Computed values

Task: estimate the r2SCAN-L result for ordered Cd0.25Zn0.75Se0.75Te0.25 (Pmm2, no. 25) (uniaxial strain ∥ [010]: +1.2%).
Answer: mean atomic volume 26.0 Å^3/atom

Q: What does HSE06 give for Ba2IrO3 (Immm, no. 71)?
A: The mean atomic volume is 17.3 Å^3/atom.

Q: What does r2SCAN give for TaNi (P4/nmm, no. 129) (+0.75% biaxial strain parallel to (001))?
A: The mean atomic volume is 14.4 Å^3/atom.

Q: What does MACE-MPA-0 (machine-learned potential) give for Li3SbS4 (P-43m) (+1% biaxial strain in the (001) plane)?
A: The mean atomic volume is 22.6 Å^3/atom.

Task: estimate the optB88-vdW result for Fe2NiSn (F-43m).
Answer: mean atomic volume 13.6 Å^3/atom

Task: estimate the r2SCAN result for HfNbCr4 (F-43m, no. 216).
Answer: mean atomic volume 14.2 Å^3/atom

Q: What does PBEsol+D3(BJ) give for ordered KNaS0.5Te0.5 (P4mm, no. 99)?
A: The mean atomic volume is 27.8 Å^3/atom.

Q: What does r2SCAN give for LaScO3 (P-6m2, no. 187)?
A: The mean atomic volume is 18.7 Å^3/atom.
Experimentally, LaScO3 (Pnma) has a volume of 13.31 Å³/atom (diffraction).

Q: What does MACE-MPA-0 (machine-learned potential) give for HfAuIn (F-43m)?
A: The mean atomic volume is 22.8 Å^3/atom.

Q: What does PET-OMAD-S (machine-learned potential) give for PtS (P42/mmc)?
A: The mean atomic volume is 18.3 Å^3/atom.
Measurements on PtS (P42/mmc) find a volume of 18.36 Å³/atom (diffraction).

Q: What does CHGNet 0.3.0 (machine-learned potential) give for ordered Sn0.125Si0.875 (P3m1, no. 156)?
A: The mean atomic volume is 22.1 Å^3/atom.

Q: What does HISS give for Ge5Si2C (P3m1, no. 156) (uniaxial strain ∥ [11-20]: -1.5%)?
A: The mean atomic volume is 18.8 Å^3/atom.